Computed values

| Crystal | Space group | System | Functional | Remark | Result | expt. |
|---|---|---|---|---|---|---|
| perovskite potassium zinc fluoride | Pm-3m, no. 221 | ε<sub>biax</sub> = +2.4% in the (110) plane | PET-OMat-S (machine-learned potential) | - | E<sub>strained</sub> − E<sub>unstrained</sub> 5.764 meV per atom; mean in-plane stress σ<sub>∥</sub> (positive = tensile) 2.652 GPa | - |
| PtS<sub>6</sub>Se<sub>2</sub>Zr<sub>3</sub> | R-3m, no. 166 | - | DFT-PBEsol | - | ΔE<sub>f</sub> -1.13 eV/atom | - |
| FeIr<sub>2</sub>Mo | Pmmm, no. 47 | using the CrFeIr<sub>2</sub> cell parameters | rSCAN | - | density of electronic states g(E) within roughly 0.2 eV on either side of the Fermi level 0.618 states/eV per atom; avg. Fermi velocity v<sub>F</sub> 4.797 10⁵ m/s; spin polarisation near the Fermi level -31.64 %; largest local magnetic moment (spin contribution) 2.919 μB | - |
| C<sub>10</sub>H<sub>8</sub>N<sub>2</sub>S<sub>2</sub> | P2<sub>1</sub>/c, no. 14 | under 4 GPa pressure | HSE06+D3 | - | volume per atom 9.0 Å^3/atom | C10H8N2S2 (P21/c) at ambient pressure: volume 10.94 Å³/atom (153 K, diffraction) |
| Al<sub>3</sub>W | I4/mmm, no. 139 | - | mBEEF | - | density of electronic states g(E) within roughly 0.2 eV on either side of the Fermi level 0.676 states/eV per atom; avg. Fermi velocity v<sub>F</sub> 3.831 10⁵ m/s | - |
| Mg2Hf4CN | P-3m1 | - | PET-OMAD-S (machine-learned potential) | - | elastic stiffness constant C<sub>44</sub> 45.39 GPa; Poisson's ratio (Voigt–Reuss–Hill average) 0.249; longitudinal acoustic velocity (polycrystalline average) 4.282 km s⁻¹; polycrystalline transverse sound velocity 2.475 km s⁻¹; θ<sub>D</sub> from elastic constants 316.8 K | - |
| Ag9Cu | P4/m | +3% biaxial strain in the (100) plane | DFT (r2SCAN) | - | volume per atom 17.0 Å^3/atom | - |
| FePtRh | I4mm, no. 107 | [001]–[100] shear strain: +3.6% | DFT-PBEsol | not the ground state | net magnetization 0.98 μ_B/atom | - |